Calculated properties

| compound | symmetry | system | method | remark | result | experiment |
|---|---|---|---|---|---|---|
| AlGa3O6 | R3 | - | PBE | - | ρ 5.674 g/cm^3; ⟨d_NN⟩ 1.925 Å; length of lattice vector a 4.996 Å; unit-cell parameter c 13.49 Å; average distance from the Al site to its 6 nearest neighbors 1.942 Å | - |
| GaAlBi2 | P-4m2 | -1% uniaxial strain along [001] | PET-OMat-S+D3(BJ) (machine-learned potential) | - | mean atomic volume 32.2 Å^3/atom | - |
| monoclinic CdMnSeTe | #8 | -1.5% biaxial strain parallel to (001), zero out-of-plane strain | SevenNet-l3i5 (machine-learned potential) | - | energy difference ΔE with respect to the unstrained lattice 4.209 meV atom⁻¹; average in-plane stress (tensile positive) -1.507 GPa | - |
| In2PAs | I-42d | +0.8% biaxial strain in the (100) plane | PBEsol | - | unit-cell parameter c 12.05 Å; ρ 5.168 g/cm^3; ⟨d_NN⟩ 2.578 Å; shortest P nearest-neighbour distance 2.558 Å; maximum first-shell P–neighbour separation r_max 2.559 Å; perpendicular strain ε_⊥ along the (100) normal -0.887 % | - |
| GeSi3O8 | Immm | +4.5% shear strain between [010] and [001] | HSE06 | - | calculated minimum direct energy gap 5.469 eV | - |
| orthorhombic ordered W0.5Mo0.5Se2 | #59 | uniaxial strain ∥ [001]: -4.5% | PBE+D3(BJ) | - | maximum first-shell W–neighbour separation r_max 2.534 Å; mean strain normal to the load axis 0.854 % | - |
| α-TiNBr | Pmmn | -0.75% biaxial strain in the (001) plane | PET-OMAD-S+D3(BJ) (machine-learned potential) | - | mean atomic volume 16.9 Å^3/atom | unstrained TiNBr (Pmmn): volume 18.26 Å³/atom (diffraction) |
| B2 OsSi | - | - | PET-OMat-S (machine-learned potential) | without LO-TO splitting | ω_max(Γ) 222 cm^-1 | - |
| cubic ordered Al0.25Ga0.75P | #215 | -2.4% equibiaxial strain in (001) | PBEsol | - | ρ 3.804 g/cm^3; ⟨d_NN⟩ 2.337 Å; shortest P nearest-neighbour distance 2.336 Å; maximum first-shell P–neighbour separation r_max 2.341 Å; perpendicular strain ε_⊥ along the (001) normal 2.185 % | - |
| orthorhombic VMn3O8 | #47 | - | PBE | - | ΔE_f -1.87 eV/atom | - |
| orthorhombic Sr3CrMnO7 | #41 | - | PBE+U | - | largest atomic spin magnetic moment 3.020 μ_B | - |
| cubic LaFeO3 | - | under 2 GPa pressure | WC | - | electronic DOS in a window of about ±0.2 eV centered on the Fermi energy 0.491 states/eV per atom; spin polarisation of the electronic states near the Fermi level -61.06 %; largest atomic spin magnetic moment 2.440 μ_B | LaFeO3 (Pnma) at ambient pressure: ordered moment 3.77 μB (powder, for Fe, time-of-flight neutron diffraction) |
| monoclinic ZrGeO4 | #14 | - | PBEsol | without LO-TO splitting | ω_max(Γ) 774 cm^-1 | ZrGeO4 (I41/a): highest zone-centre phonon 802 cm⁻¹ (powder, Raman spectroscopy) |
| fcc Ir | Fm-3m | - | rev-vdW-DF2 | - | bulk modulus B_0 366 GPa | bulk modulus 355 GPa (fcc, 300 K) |
| Ga2PAs | Pmn21 | - | rev-vdW-DF2 | - | mean atomic volume 22.2 Å^3/atom | - |
| trigonal V2NbN3 | #164 | - | PBEsol | - | ΔE_f -1.17 eV/atom | - |
| monoclinic NiCl2 | #12 | - | HSEsol | not the ground state | calculated electronic band gap 3.91 eV | NiCl2 (R-3m): band gap 4.7 eV (single crystal, 100 K, photoconductivity) |
| monoclinic TaWMo2 | #10 | +1% equibiaxial strain in (001) | SevenNet-l3i5 (machine-learned potential) | - | energy difference ΔE with respect to the unstrained lattice 3.220 meV atom⁻¹; average in-plane stress (tensile positive) 3.090 GPa | - |
| rhombohedral TlGeI3 | #160 | uniaxial strain ∥ [0001]: +1.6% | r2SCAN | - | length of lattice vector a 8.227 Å; unit-cell parameter c 11.31 Å; ρ 4.943 g/cm^3; ⟨d_NN⟩ 2.887 Å; shortest Ge nearest-neighbour distance 2.746 Å; maximum first-shell Ge–neighbour separation r_max 3.364 Å | - |
| ZnSn2GeO4 | Cm | - | rev-vdW-DF2 | - | mean atomic volume 16.5 Å^3/atom | - |
| Fe3Au | Pm-3m | - | PBEsol | doubtful | Fermi velocity averaged over the Fermi surface 3.405 10⁵ m/s | - |
| InAl2BP4 | P3m1 | +0.75% uniaxial strain along [0001] | MS2 | - | calculated minimum direct energy gap 0.658 eV | - |
| orthorhombic ordered SnZr0.5Ti0.5O3 | #38 | - | MACE-MPA-0+D3(BJ) (machine-learned potential) | doubtful: it relaxed to a cell whose proportions differ from the given one's by over 8% | ΔE_f -2.53 eV/atom | - |
| orthorhombic Pd5NiGe3 | #38 | uniaxial strain ∥ [010]: +2.4% | MACE-MPA-0 (machine-learned potential) | - | mean atomic volume 15.0 Å^3/atom | - |
| wurtzite GaSb | #186 | - | LDA | - | C44 26.69 GPa; polycrystalline Poisson's ratio ν (Hill average) 0.250; empirically predicted hardness H_V 5.060 GPa; polycrystalline P-wave velocity 4.189 km s⁻¹; transverse acoustic velocity v_T in polycrystalline form 2.419 km s⁻¹; elastic Debye temperature θ_D 264.0 K | GaSb (F-43m): Poisson's ratio 0.248 (isotropic average of measured elastic constants), longitudinal speed of sound 4.26 km/s (298 K), transverse speed of sound 2.52 km/s, Debye temperature 265 K (bulk value); GaSb (sphalerite, F-43m): Knoop hardness 4.48 GPa (varies by 0.27 GPa with indenter orientation) |
| monoclinic TaVO5 | #10 | - | PBEsol+U | doubtful: the gap is so narrow that the bands may be inverted | directionally averaged hole effective mass (harmonic mean) 1.697 m_0 | - |
| GeF2 | Pnma | +3% biaxial strain in the (010) plane | PBE0@PBE | - | calculated electronic band gap 5.94 eV | - |
| TeI | - | two-dimensional structure | HSE06@PBE | - | calculated electronic band gap 1.51 eV | - |
| AsSb3Se2Te4 | R3m | - | PBE+D3(BJ) | - | ρ 6.493 g/cm^3; ⟨d_NN⟩ 2.912 Å; length of lattice vector a 4.135 Å; unit-cell parameter c 57.43 Å; average distance from the As site to its 6 nearest neighbors 2.846 Å | - |
| Au3AgIn | P3m1 | +2% biaxial strain in the (0001) plane, other dimensions held | LAK | - | electronic DOS in a window of about ±0.2 eV centered on the Fermi energy 0.302 states/eV per atom | - |
| trigonal PbCdS2 | #156 | - | PBEsol | - | m_e* 0.39 m_0 | - |
| orthorhombic ordered GaTe0.25Se0.25S0.5 | #42 | - | PBEsol | - | mean atomic volume 22.6 Å^3/atom | - |